DFT results

Compound	Space group	Case	Method	Remark	Result	expt.
Cs2S (cesium sulfide)	P4_2/mnm	-	r2SCAN+D3(BJ)	-	average volume per atom 54.0 A^3/atom	Cs2S (Pnma): volume = 39.93 Å³/atom (diffraction)
Cu3O12Si4	Im-3	-	SevenNet-l3i5 (machine-learned potential)	without LO-TO splitting	highest Γ-point phonon frequency 780 cm-1	-
BCT-zinc oxide	-	-	DFT-PBE	-	formation energy per atom -1.41 eV atom⁻¹	ZnO (P63mc): formation enthalpy = -85 kcal/mol, or -1.84 eV/atom (298 K)
magnetite (Fe3O4)	Fd-3m	at 8 GPa	DFT-PBE	-	net magnetic moment μ 0.57 μB/atom	Fe3O4 (spinel, Fd-3m) at ambient pressure: saturation moment per atom = 0.6 μB (from saturation magnetisation)
PdPt3Te4	Cm	-	DFT (LDA)	-	density of states within about 0.2 eV of the Fermi energy 0.515 states/eV per atom	-
CFe4OV4	Pmmm	-	DFT-PBEsol	doubtful	formation energy per atom -0.31 eV atom⁻¹	-
AlO3V	R32	-	LAK	doubtful: it includes the strain energy of another functional's geometry	formation energy per atom -2.99 eV atom⁻¹	-
AgH4AsO4	P2/m	-	SevenNet-l3i5+D3(BJ) (machine-learned potential)	doubtful: it relaxed to a cell whose proportions differ from the given one's by over 8%	formation energy per atom -0.72 eV atom⁻¹	-
MgSe2Zn	R3m	(0001) in-plane biaxial strain of -0.75%	DFT (LDA)	-	strain along the (0001) plane normal 0.561 %	-
Sr2CrReO6 (strontium chromium rhenium oxide)	Fm-3m	-	DFT-PBEsol	doubtful	density of states within about 0.2 eV of the Fermi energy 0.233 states/eV per atom; spin polarization around the Fermi energy -98.80 %; largest atomic spin magnetic moment 2.196 μB	-
MgO2Zn	R3m	P = 4 GPa	DFT-PBE	-	average volume per atom 12.1 A^3/atom	-
S4TaZr	P-6m2	-	DFT (LDA)	-	density of states within about 0.2 eV of the Fermi energy 0.459 states/eV per atom	-
Hf2O8SnTi	Immm	+1.5% axial strain in the [010] direction	DFT-PBEsol	-	maximum first-shell Hf–neighbour separation r_max 2.086 Å; mean transverse strain ε_trans -0.229 %	-
C2GaTi4Zn	P-6m2	-	PET-OMat-S (machine-learned potential)	-	average volume per atom 13.9 A^3/atom	-
BaCaHf2O6	Fm-3m	-	DFT-r2SCAN	doubtful	formation energy per atom -3.56 eV atom⁻¹	-
Re2S3Se	P3m1	-	PBE+D3(BJ)	-	density of states within about 0.2 eV of the Fermi energy 0.781 states/eV per atom	-
L12 FeNi3	Pm-3m	+0.5% uniaxial strain along [111]	EAM (force field)	-	E_strained − E_unstrained 0.444 meV per atom; σ_uniaxial (tensile > 0) 2.712 GPa	-
monoclinic AlNbO4	C2/m	-3% biaxial strain in the (001) plane	r2SCAN+rVV10	-	E_strained − E_unstrained 28.64 meV per atom; avg. in-plane stress (+ = tension) -13.45 GPa	-
HfO8Zr3	Cmmm	-	DFT-PBEsol	-	average volume per atom 10.7 A^3/atom	-
BaCaO6Ti2	Fm-3m	-	PET-OMAD-S (machine-learned potential)	-	lowest zone-center optical phonon frequency (negative if imaginary) -142.6 cm-1	-
TiAs (titanium arsenide)	F-43m	-	DFT-PBE	-	ρ 4.257 g cm⁻³; mean nearest-neighbour distance 2.496 Å; cell parameter a 5.765 Å; min. NN distance for Ti 2.496 Å	-
GeNi4Si	Pmc2_1	(100) in-plane biaxial strain of -2.4%	DFT-PBEsol	-	density of states within about 0.4 eV of the Fermi energy 0.439 states/eV per atom; E_strained − E_unstrained 12.39 meV per atom; avg. in-plane stress (+ = tension) -7.822 GPa	-
CuSb4	Ccce	-	TPSS	doubtful	density of states within about 0.2 eV of the Fermi energy 0.432 states/eV per atom	-
Br5ClFeMg2	P3m1	-	rVV10	-	net magnetic moment μ 0.44 μB/atom	-
CoFe2O4	Fd-3m	+1% biaxial strain in the (001) plane	LAK	-	largest atomic spin magnetic moment 4.168 μB	-
CdTi2SnO6	R3	-	DFT-HSE06	-	computed energy gap 2.38 eV	-
S3SeSnZr	P3m1	-	PBE+D3(BJ)	-	computed energy gap 0.36 eV	-
BrClLi6O2	P4/mmm	-	HSE06@PBE	-	computed energy gap 6.17 eV	-
Cd3O10Se3	P2_1	-	DFT-PBEsol	-	computed min. direct gap 3.161 eV	band gap = 4.39 eV (298 K, UV-vis diffuse reflectance)
As3Cd6P	R-3m	-	MACE-MPA-0 (machine-learned potential)	-	lowest zone-center optical phonon frequency (negative if imaginary) -51.84 cm-1	-
BrCs2I5Zr	I4mm	-	DFT-PBE	-	computed min. direct gap 1.848 eV	-
N5Nb3Ta2	Cm	+2% (001) biaxial strain, out-of-plane dimension fixed	PET-MAD-S 1.6 (machine-learned potential)	-	E_strained − E_unstrained 18.09 meV per atom; avg. in-plane stress (+ = tension) 12.97 GPa	-